DFT results

Task: estimate the PBE result for trigonal tellurium (P3121) (+2% biaxial strain in the (0001) plane, other dimensions held).
Answer: mean nearest-neighbour distance 2.878 Å, shortest Te nearest-neighbour distance 2.878 Å and longest Te–X distance (X = first-shell neighbor) 2.878 Å

Task: estimate the PBE result for tetragonal CaAl2 (I4/mmm) (remark: without LO-TO splitting).
Answer: ω_max(Γ) 251 cm^-1

Q: What does PBEsol give for 3R-CuRhO2 (+2.25% shear strain between [0001] and [1-100])?
A: The calculated band gap Eg is 0.65 eV.
When unstrained CuRhO2 (3-layer polytype, R-3m) is measured, the band gap is 1.9 eV (powder, absorption edge in diffuse reflectance).

Q: What does PBE give for tetragonal Ir2ZnB2 (I4/mmm) (-3.6% biaxial strain in the (001) plane)?
A: The a-axis length is 2.881 Å, the cell parameter along the c axis is 13.38 Å, the crystal density is 14.10 g cm⁻³, the mean nearest-neighbour distance is 2.210 Å, the shortest Ir nearest-neighbour distance is 2.142 Å and the longest Ir–X distance (X = first-shell neighbor) is 2.142 Å.
In experiments on unstrained Ir2ZnB2 (I4/mmm), a = 2.963, c = 12.621 Å (diffraction).

Q: What does PBEsol give for R-Nb2O5 (C2/m)?
A: The mean first-shell distance at the O site is 1.969 Å.

Task: estimate the PBE+D3(BJ) result for trigonal ordered SnS0.5Se1.5 (P3m1) (-1% biaxial strain in the (0001) plane).
Answer: a-axis length 3.759 Å, cell parameter along the c axis 12.03 Å, crystal density 5.710 g cm⁻³, mean nearest-neighbour distance 2.676 Å, shortest Sn nearest-neighbour distance 2.615 Å and longest Sn–X distance (X = first-shell neighbor) 2.710 Å

Task: estimate the PBEsol result for an isolated sheet of InBiSb4Se6Te3 (remark: doubtful).
Answer: CBM effective mass 0.26 m₀

Task: estimate the PBEsol result for trigonal In3P2As (P3m1) (remark: doubtful: the gap is so narrow that the bands may be crossed or inverted).
Answer: calculated minimum vertical band gap 0.140 eV

Q: What does MACE-MPA-0 (machine-learned potential) give for antiperovskite Sc3InN (Pm-3m)?
A: The atomic volume is 17.9 Å³/atom.
In the lab, Sc3InN (Pm-3m) shows a volume of 17.60 Å³/atom (diffraction).

Q: What does PBE give for tetragonal ordered Hf0.25Zr0.75O2 (I-42m) (+0.8% biaxial strain in the (110) plane)?
A: The atomic volume is 11.6 Å³/atom.

Q: What does optB88-vdW give for trigonal Hf2ZrO6 (P-3m1)?
A: The harmonic mean of the directional hole effective masses is 0.731 m₀.

Task: estimate the BLYP result for YScAlN3 (Imm2) (at 4 GPa) (remark: doubtful).
Answer: CBM effective mass 0.33 m₀

Task: estimate the PET-MAD-S 1.6 (machine-learned potential) result for rhombohedral RbClF2 (R-3m) (remark: without LO-TO splitting).
Answer: ω_max(Γ) 464 cm^-1

Q: What does PBE give for orthorhombic ordered Si0.125Ge0.875 (Pmm2)?
A: The enthalpy of formation is 0.01 eV/atom.

Q: What does PBEsol give for merenskyite (palladium ditelluride) (+1.12% shear strain between [1-100] and [0001]) (remark: without LO-TO splitting)?
A: The ω_max(Γ) is 186 cm^-1.

Q: What does PBEsol give for tetragonal TlGaBi2 (P4/mmm) (+2% biaxial strain in the (001) plane)?
A: The perpendicular strain ε⊥ along the (001) normal is -2.576 %.